According to PBEsol, K2PbSnCl6 [P4/mmm, tetragonal] has an energy of formation of -1.42 eV/atom. According to r²SCAN, K4HgP2 [R-3m] has an energy of formation of -0.49 eV/atom. According to MACE-MPA-0+D3(BJ) (machine-learned potential), alpha-BeBr2 (remark: without LO-TO splitting) has a top optical phonon of 603 cm-1. Experimentally, it has a highest zone-centre phonon of 585 cm⁻¹ (powder, Raman spectroscopy). According to r²SCAN+rVV10, Sn3C2Ge [P3m1] (at 4 GPa) has a volume of 18.8 Å³/atom.